DFT results

| Crystal | Space group | Case | Method | Remark | ω_max(Γ) [cm^-1] | expt. |
|---|---|---|---|---|---|---|
| LaCuO2 | P63/mmc | - | PET-MAD-S 1.6+D3(BJ) (machine-learned potential) | without LO-TO splitting | 712 | LaCuO2 (3-layer polytype, R-3m): highest zone-centre phonon = 652 cm⁻¹ (powder, Raman) |
| ordered Mg0.25Cd0.5Hg0.25S | Pm | -2.4% [001] uniaxial strain | PBEsol | without LO-TO splitting | 341 | - |
| InTaF6 | Fm-3m | - | SevenNet-l3i5 (machine-learned potential) | without LO-TO splitting | 647 | - |
| YAu4 | I4/mmm | - | PBEsol | without LO-TO splitting | 183 | - |
| Ta3Ru | Immm | - | HSE06 | without LO-TO splitting | 217 | - |
| Mg3Au2In | P4/mmm | - | r²SCAN | without LO-TO splitting | 269 | - |
| InGa6P7 | R3m | - | PET-OMAD-S (machine-learned potential) | without LO-TO splitting | 375 | - |
| dehydroxylated pyrophyllite (Al2Si4O11) | - | - | r²SCAN+D3(BJ) | without LO-TO splitting | 1141 | - |